Simulation summary

triclinic SnGe$_2$SiO$_8$ (space group P-1), (001)-plane biaxial strain: -1% by DFT-PBEsol => atomic volume 9.5 Å³ per atom
hexagonal lutetium gallium oxide LuGaO$_3$ (space group P6$_3$/mmc), (11-20)-plane biaxial strain: -2.4% by DFT-PBE => atomic volume 11.9 Å³ per atom
tetragonal silver gallate (space group P4/mmm) by PBE+D3(BJ) => atomic volume 12.9 Å³ per atom [lab value: AgGaO2 (Pna21): volume = 13.59 Å³/atom (293 K, diffraction)]
α-GeTe (space group R3m), +1.5% uniaxial strain along [11-20] by PET-MAD-S 1.6 (machine-learned potential) => atomic volume 28.0 Å³ per atom [lab value: unstrained GeTe (Fm-3m): volume = 26.81 Å³/atom (diffraction)]
monoclinic Ge$_2$STe (space group Cm), under 8 GPa pressure by DFT-PBEsol => atomic volume 20.1 Å³ per atom
Ge5SiN8 (space group Pm), -2.4% biaxial strain in the (001) plane by DFT-PBEsol => atomic volume 11.7 Å³ per atom
orthorhombic gallium aluminum antimonide Ga$_5$AlSb$_6$ (space group C222) by DFT-PBE => atomic volume 30.1 Å³ per atom
WMoGeSi3 (space group Cm), +2% biaxial strain in the (001) plane by DFT-PBE => atomic volume 14.6 Å³ per atom
tetragonal cadmium zinc telluride CdZnTe$_2$ (space group P-4m2), (001)-plane biaxial strain: -3% by PW91 => atomic volume 31.5 Å³ per atom
Ag3CuAl8 (space group C222) by RPBE => atomic volume 17.7 Å³ per atom
tetragonal barium strontium zirconium oxide BaSrZr$_2$O$_6$ (space group P4/mmm), under 3 GPa pressure by DFT-PBEsol => atomic volume 14.1 Å³ per atom
tetragonal Hg$_2$SSe (space group P-4m2) by PET-MAD-S 1.6+D3(BJ) (machine-learned potential) => atomic volume 27.5 Å³ per atom
BaSrSb4O12 (space group P2/m) by MACE-MPA-0 (machine-learned potential) => atomic volume 15.7 Å³ per atom
Ca3ZrCAs2 (space group P-6m2) by MACE-MPA-0 (machine-learned potential) => atomic volume 25.5 Å³ per atom
tetragonal strontium zirconium trioxide (space group P4mm) by DFT (LDA) => atomic volume 13.8 Å³ per atom [lab value: SrZrO3 (Pnma): volume = 13.79 Å³/atom (diffraction)]
monoclinic hafnium tungsten titanium oxide HfWTi$_2$O$_8$ (space group Pm), [100] axis strained uniaxially by -1.5% by DFT-r2SCAN => atomic volume 11.2 Å³ per atom